crystal & space group & functional & volume [Å³ per atom] & measured \\
\hline
tetragonal Hf$_{5}$Ir$_{11}$Pd$_{2}$Pt$_{2}$ & P4/mmm & r2SCAN & 15.5 & - \\
KLi2CuO2 & I4mm & r2SCAN & 13.0 & - \\
trigonal CoMo$_{3}$N$_{4}$ & P$\bar{3}$m1 & PBE & 9.8 & - \\
tetragonal YCo$_{4}$Ni$_{8}$ & I4/mmm & r2SCAN & 11.9 & - \\
orthorhombic K$_{2}$Fe$_{2}$PdO$_{5}$ & Imma & r2SCAN & 17.3 & - \\
V4O7 & P-1 & HSE06 & 10.0 & volume = 9.82 Å³/atom (diffraction) \\
LiNi2MnO4 & P1 & PBE+U & 9.6 & - \\
trigonal Pb$_{2}$ThSi$_{2}$O$_{8}$ & P3 & r2SCAN & 15.3 & - \\
tetragonal LuFe$_{4}$Al$_{8}$ & I4/mmm & r2SCAN & 14.4 & volume = 14.77 Å³/atom (diffraction) \\
α-VO(SO$_{4}$) & P4/n & r²SCAN+U+rVV10 & 11.0 & volume = 11.48 Å³/atom (diffraction) \\
hexagonal Li$_{2}$AuBi & P6$_{3}$/mmc & r2SCAN & 21.7 & Li2AuBi (F-43m): volume = 18.38 Å³/atom (diffraction) \\
tetragonal HgF$_{2}$ & P4/nmm & vdW-DF-cx & 13.6 & HgF2 (Fm-3m): volume = 14.17 Å³/atom (diffraction) \\
monoclinic MnFeF$_{5}$ & Cc & r²SCAN+U & 11.9 & - \\
triclinic CuAuF$_{5}$ & P$\bar{1}$ & r2SCAN & 13.7 & volume = 13.74 Å³/atom (diffraction) \\
V5RuGa2 & P-4m2 & PBEsol & 13.1 & - \\
monoclinic V$_{2}$O$_{5}$ & Cc & r2SCAN & 13.5 & V2O5 (Pmmn): volume = 12.65 Å³/atom (diffraction) \\
orthorhombic NaLi$_{2}$AgS$_{2}$ & Ibam & PBE & 19.3 & - \\
tetragonal SrAg$_{2}$O$_{4}$ & I4$_{1}$/a & r2SCAN & 13.7 & - \\
orthorhombic HfZr$_{2}$Bi$_{3}$ & Cmcm & r2SCAN & 25.1 & - \\
MgTiRh6B & F-43m & PBEsol & 13.3 & - \\
orthorhombic ThIrGe & Pnma & r2SCAN & 20.6 & - \\
Mn4Co3Al & Amm2 & r2SCAN & 12.2 & - \\
orthorhombic MgMnMoO$_{4}$ & Imm2 & r2SCAN & 11.2 & - \\
hexagonal Li$_{8}$SiO$_{6}$ & P6$_{3}$cm & r2SCAN & 8.9 & volume = 9.03 Å³/atom (diffraction) \\
tetragonal PbVO$_{3}$ & P4/nmm & r2SCAN & 15.2 & PbVO3 (P4mm): volume = 13.45 Å³/atom (90 K, diffraction) \\
Rb2OsAs2 & Ibam & r2SCAN & 31.9 & - \\
HF & Cmc21 & r2SCAN & 8.7 & - \\
Mo5FeB2 & I4/mcm & r2SCAN & 12.6 & - \\
triclinic Ni$_{3}$UO$_{6}$ & P$\bar{1}$ & r²SCAN+rVV10 & 11.2 & - \\
hexagonal MnIrAs & P$\bar{6}$2m & r²SCAN+rVV10 & 15.1 & - \\
Be2SbO2 & P21/c & r²SCAN+rVV10 & 15.1 & - \\
Pd6TlAl & P4/mmm & r2SCAN & 15.6 & - \\